hexagonal Y2O2S (space group P-3m1)
functional: PBE
remark: doubtful
mean nearest-neighbor separation: 2.394 Å

ordered CsCl$_{0.5}$Br$_{0.5}$ (space group P4/mmm)
functional: PBEsol
softest optical mode frequency at q = 0 (negative if unstable): 34.57 cm⁻¹
average high-frequency dielectric constant: 3.084
zero-frequency electronic refractive index (directional average): 1.756
optical birefringence (extraordinary minus ordinary): 0.003

ScInAl2O6 (space group R3)
functional: PBE
remark: doubtful: it includes the strain energy of another functional's geometry
ΔE$_{f}$: -2.68 eV/atom

ReSSe (space group P$\bar{6}$m2)
functional: rev-vdW-DF2
compression modulus: 42 GPa

AlAuCu$_{2}$ (space group Fm$\bar{3}$m), at 5 GPa
functional: EAM (force field)
mean atomic volume: 13.5 Å3/atom

GeO$_{7}$Sc$_{2}$Si (space group Cm)
functional: MACE-MPA-0+D3(BJ) (machine-learned potential)
mean atomic volume: 12.1 Å3/atom

Co$_{3}$NiSi$_{4}$ (space group P2$_{1}$), +3% (100) biaxial strain
functional: r2SCAN
remark: doubtful: the average over energy may be far from the value at the Fermi level itself, and can even change the other way
DOS near E$_{F}$ (about ±0.4 eV): 0.373 states/eV per atom

Au$_{2}$In$_{3}$Ni$_{2}$Sn$_{3}$ (space group P3m1), +1.6% (10$\bar{1}$0) biaxial strain
functional: PBEsol
mean atomic volume: 20.8 Å3/atom

Ni$_{2}$P$_{4}$Zr$_{9}$ (space group P4/mbm)
functional: PBE
magnetization M: 0.00 Bohr magnetons per atom

CeO$_{6}$Th$_{2}$ (space group Immm), under uniaxial strain of -0.8% in the [001] direction
functional: MACE-MPA-0 (machine-learned potential)
E(ε) − E(0): 0.550 meV atom⁻¹
uniaxial stress σ (positive in tension): -1.542 GPa

NiW (space group P4/mmm), +1.6% (001) biaxial strain
functional: CHGNet 0.3.0 (machine-learned potential)
softest optical mode frequency at q = 0 (negative if unstable): 122.6 cm⁻¹

As$_{2}$Cl$_{2}$Co$_{2}$Ni (space group Cm)
functional: PET-OMat-S (machine-learned potential)
mean atomic volume: 16.8 Å3/atom

germanium monoselenide, nanosheet, under an in-plane biaxial strain of +0.75%
functional: PBE
mean nearest-neighbor separation: 2.536 Å
thickness d from the bottommost to the topmost atom: 2.597 Å
shortest Se–neighbor distance in the first coordination shell: 2.536 Å
maximum first-shell bond length around selenium: 2.671 Å

TaNbVN3 (space group P3m1), +3% uniaxial strain along [0001], other dimensions held
functional: revPBE
calculated band gap E$_{g}$: 0.00 eV

ordered GeS$_{0.5}$Se$_{0.5}$, nanosheet, under an in-plane biaxial strain of +4.8%
functional: PET-MAD-S 1.6 (machine-learned potential)
remark: doubtful: it relaxed to a cell whose proportions differ from the given one's by over 8%
softest optical mode frequency at q = 0 (negative if unstable): 90.31 cm⁻¹

AlIn$_{2}$Sb$_{3}$ (space group P3m1), under uniaxial strain of +2% in the [11$\bar{2}$0] direction
functional: PET-MAD-S 1.6 (machine-learned potential)
E(ε) − E(0): 2.492 meV atom⁻¹
uniaxial stress σ (positive in tension): 1.213 GPa

Co$_{2}$In$_{2}$O$_{9}$Sr$_{4}$ (space group Fmmm)
functional: PBE+U
maximum site-projected spin moment: 2.540 Bohr magnetons

BiN$_{2}$PSr$_{6}$ (space group Fm$\bar{3}$m)
functional: r2SCAN
isotropic Poisson ratio (VRH): 0.176
v$_{L}$ (polycrystal): 4.691 km s⁻¹
transverse sound velocity v$_{t}$ of the polycrystalline aggregate: 2.942 km s⁻¹
Debye temperature (elastic): 320.4 K

CrFePtPd (space group Pmm2), +3.38% shear strain between [001] and [010]
functional: LDA
DOS near E$_{F}$ (about ±0.4 eV): 1.011 states/eV per atom

SSeSn, nanosheet
functional: r²SCAN+rVV10
calculated band gap E$_{g}$: 1.19 eV

platinum(IV) selenide, nanosheet, under an in-plane biaxial strain of +2.4%
functional: HSE06
E$_{vac}$ − E$_{CBM}$: 4.42 eV

ordered In$_{0.5}$Ga$_{0.5}$P (space group P3m1), +4.5% (0001) biaxial strain
functional: r2SCAN
softest optical mode frequency at q = 0 (negative if unstable): 49.58 cm⁻¹

Sn5Ge3 (space group P-43m)
functional: PBEsol
compression modulus: 49 GPa

AsGaInSb (space group P3m1)
functional: SevenNet-l3i5 (machine-learned potential)
mean atomic volume: 30.2 Å3/atom

ordered Cd$_{0.5}$Zn$_{0.5}$Te (space group R3m), +2% biaxial (0001) strain at constant perpendicular cell length
functional: bond-order (force field)
remark: without LO-TO splitting
maximum zone-center phonon frequency (no LO-TO splitting): 217 cm⁻¹

HfN$_{6}$Ti$_{5}$ (space group C2/m), under uniaxial strain of +0.8% in the [100] direction
functional: MACE-MPA-0 (machine-learned potential)
mean atomic volume: 10.0 Å3/atom

Hf$_{2}$N$_{5}$Nb$_{3}$ (space group R$\bar{3}$m)
functional: PBEsol
ΔE$_{f}$: -1.52 eV/atom

TaFe2 (space group P63/mmc)
functional: EAM (force field)
mean atomic volume: 13.0 Å3/atom

Ga2SbAs (space group Pmn21)
functional: PET-OMat-S (machine-learned potential)
ΔE$_{f}$: -0.22 eV/atom

HgO$_{6}$TeW (space group P$\bar{4}$2$_{1}$m)
functional: r²SCAN+rVV10
remark: doubtful: it includes the strain energy of another functional's geometry
ΔE$_{f}$: -1.50 eV/atom

MoSe$_{9}$W$_{2}$ (space group Cmmm)
functional: PBE
crystal density: 4.950 g cm⁻³
mean nearest-neighbor separation: 2.473 Å
unit cell dimension a: 9.622 Å
unit-cell edge length b: 16.65 Å
c-axis lattice parameter: 4.917 Å
avg. NN distance at the Se site (2 neighbors): 2.484 Å

2H-gallium(III) phosphide
functional: r2SCAN
mean atomic volume: 20.6 Å3/atom
observed: GaP (F-43m): volume 20.24 Å³/atom (diffraction)